Simulation summary

tetragonal YNiBC [P4/nmm] was studied in MACE-MPA-0 (machine-learned potential), where its volume per atom equals 12.1 Å³/atom.
Experiment gives unstrained NbN (P-6m2) a volume of 10.44 Å³/atom (diffraction). WC-type NbN (-1% biaxial strain in the (11-20) plane) was studied in revPBE, where its volume per atom equals 10.9 Å³/atom.
In the lab, Ag (P63/mmc) shows a volume of 18.04 Å³/atom (diffraction). dhcp Ag was studied in vdW-DF, where its volume per atom equals 18.8 Å³/atom.
cubic YScCu₂ [Fm-3m] was studied in PET-OMAD-S (machine-learned potential), where its volume per atom equals 18.4 Å³/atom.
Experimentally, NiTe (P63/mmc) has a volume of 18.15 Å³/atom (diffraction). Within DFT (PBEsol), NiAs-type NiTe [P6₃/mmc] is found to have a volume per atom of 17.7 Å³/atom.
Within DFT (PBEsol), orthorhombic NbMoN₂ [Pmm2] is found to have a volume per atom of 10.3 Å³/atom.
In experiments on unstrained B (R-3m), the volume is 7.32 Å³/atom (diffraction). Within DFT (PBEsol), α-rhombohedral B (-2% biaxial strain in the (0001) plane) is found to have a volume per atom of 6.9 Å³/atom.
BeTe [F-43m] (+1.6% biaxial strain in the (001) plane) was studied in LAK, where its volume per atom equals 23.9 Å³/atom.
trigonal Pt₂Al₃ [P-3m1] was studied in PET-OMat-S (machine-learned potential), where its volume per atom equals 16.3 Å³/atom.
Within PET-MAD-S 1.6 (machine-learned potential), B2 ScCd [Pm-3m] is found to have a volume per atom of 22.0 Å³/atom.
tetragonal In₂AlAs₃ [I-4m2] was studied in DFT (PBEsol), where its volume per atom equals 26.3 Å³/atom.
Ti₂CGe MAX phase (at 3 GPa) was studied in MACE-MPA-0 (machine-learned potential), where its volume per atom equals 13.1 Å³/atom.
In the lab, Sn (I41/amd) shows a volume of 27.05 Å³/atom (diffraction). hcp Sn was studied in PET-OMat-S (machine-learned potential), where its volume per atom equals 27.8 Å³/atom.
Within MACE-MPA-0 (machine-learned potential), SrPd2As2 [I4/mmm] is found to have a volume per atom of 20.3 Å³/atom.
Experiment gives InP (F-43m) at ambient pressure a volume of 25.03 Å³/atom (diffraction). Within GFN1-xTB (tight binding), zinc-blende InP [F-43m] (at 6 GPa) is found to have a volume per atom of 24.8 Å³/atom.
In the lab, unstrained ZnSe (F-43m) shows a volume of 22.76 Å³/atom (diffraction). Within rSCAN, zinc-blende ZnSe [F-43m] (-1.6% biaxial strain in the (001) plane) is found to have a volume per atom of 22.2 Å³/atom.
As measured, Ge (Fd-3m) at ambient pressure has a volume of 22.64 Å³/atom (298 K, diffraction). Within DFT (PBEsol), diamond-cubic Ge [Fd-3m] (at 1.5 GPa) is found to have a volume per atom of 22.3 Å³/atom.
When unstrained In (I4/mmm) is measured, the volume is 25.49 Å³/atom (diffraction). Within r2SCAN meta-GGA, In [I4/mmm] (+1% biaxial strain in the (001) plane) is found to have a volume per atom of 26.5 Å³/atom.
Na2Li [I4/mcm] was studied in r2SCAN meta-GGA, where its volume per atom equals 32.9 Å³/atom.
Within PET-OMAD-S (machine-learned potential), tetragonal Ge₂Sn [I4₁/amd] is found to have a volume per atom of 26.6 Å³/atom.
Within PET-OMAD-S (machine-learned potential), trigonal BAlN₂ [P3m1] is found to have a volume per atom of 8.2 Å³/atom.
In the lab, unstrained ZnO (P63mc) shows a volume of 11.90 Å³/atom (293 K, diffraction). zinc-blende ZnO (-1.2% uniaxial strain along [110]) was studied in r2SCAN meta-GGA, where its volume per atom equals 11.7 Å³/atom.
CoPtAgAl3 [P4mm] was studied in PET-OMat-S (machine-learned potential), where its volume per atom equals 14.3 Å³/atom.
Within MACE-MPA-0 (machine-learned potential), rhombohedral TiSiC₂ [R3m] (-0.75% biaxial strain in the (0001) plane) is found to have a volume per atom of 11.7 Å³/atom.